Simulation summary

tetragonal GaRhRuTa [I-4m2] was studied in DFT (r2SCAN), where its formation energy equals -0.63 eV atom⁻¹.
rhombohedral CdThAsN [R-3m] was studied in DFT (r2SCAN), where its formation energy equals -1.23 eV atom⁻¹.
trigonal VNpBaO6 [P312] was studied in r2SCAN+U, where its formation energy equals -2.92 eV atom⁻¹.
LaTa2Ir2 [I4/mmm] was studied in DFT (r2SCAN), where its formation energy equals -0.69 eV atom⁻¹.
Within DFT (r2SCAN), monoclinic AlNaAs2O7 [P21/c] is found to have a formation energy of -1.96 eV atom⁻¹.
Within DFT (r2SCAN), tetragonal AuAgZrHf [P4mm] is found to have a formation energy of -0.36 eV atom⁻¹.
NiSn2 [P-1] was studied in DFT (r2SCAN), where its formation energy equals -0.05 eV atom⁻¹.
Within DFT (r2SCAN), cubic CuAl2O4 (copper aluminate) [Fd-3m] is found to have a formation energy of -2.51 eV atom⁻¹. Measurements on it find a formation enthalpy of -1824 kJ/mol (powder, DSC of the reaction with CO).
LiGdCu2F8 [I222] was studied in DFT (r2SCAN), where its formation energy equals -2.90 eV atom⁻¹.
monoclinic W2MnRbO8 [C2/m] was studied in r2SCAN+U, where its formation energy equals -2.17 eV atom⁻¹.
rhombohedral AuCu8Se6 [R-3] was studied in DFT (r2SCAN), where its formation energy equals -0.10 eV atom⁻¹.
monoclinic CeTl2NaBr6 [P21/c] was studied in r2SCAN+U, where its formation energy equals -1.66 eV atom⁻¹.